Experiment gives unstrained GdScO3 (Pnma) a volume of 12.47 Å³/atom (diffraction).
Q: What does DFT-PBE give for GdScO3 (Pnma) (-1% biaxial strain in the (001) plane)?
A: The mean atomic volume is 13 Å3/atom.

Task: estimate the DFT-PBE result for SiGe3 (P-4m2) (+2.4% biaxial strain in the (001) plane).
Answer: mean atomic volume 24 Å3/atom

Task: estimate the DFT-PBEsol result for AgCuPdSn (Pm).
Answer: mean atomic volume 16 Å3/atom

Measurements on SiC (R3m) find a volume of 10.35 Å³/atom (diffraction).
Q: What does r2SCAN+D4 give for 4H-silicon carbide (P6₃mc) (started as P63mc)?
A: The mean atomic volume is 10 Å3/atom.

As measured, unstrained AgGdS2 (P21) has a volume of 22.65 Å³/atom (diffraction).
Q: What does DFT-PBE give for AgGdS₂ (R3m) (-2.4% biaxial strain in the (0001) plane)?
A: The mean atomic volume is 27 Å3/atom.

As measured, ZnTe (P63mc) has a volume of 27.59 Å³/atom (diffraction).
Task: estimate the DFT-PBE result for wurtzite zinc telluride.
Answer: mean atomic volume 29 Å3/atom

Q: What does PET-OMat-S (machine-learned potential) give for AsIn₄NP₂ (Amm2) (at 8 GPa)?
A: The mean atomic volume is 22 Å3/atom.

Task: estimate the DFT-r2SCAN result for Al₂N₆Sc₃Y (Cm).
Answer: mean atomic volume 13 Å3/atom

Task: estimate the SevenNet-0 (machine-learned potential) result for BrC₂Sc₃ (P3̄m1).
Answer: mean atomic volume 16 Å3/atom

Task: estimate the PET-OMat-S (machine-learned potential) result for YCuAl (P-62m).
Answer: mean atomic volume 19 Å3/atom

Q: What does DFT-PBEsol give for CoMnPt (I4mm) (+1.5% biaxial strain in the (100) plane)?
A: The mean atomic volume is 13 Å3/atom.

Experiment gives PtSi (Pnma) a volume of 14.95 Å³/atom (diffraction).
Task: estimate the RPBE result for MnP-type platinum silicide.
Answer: mean atomic volume 16 Å3/atom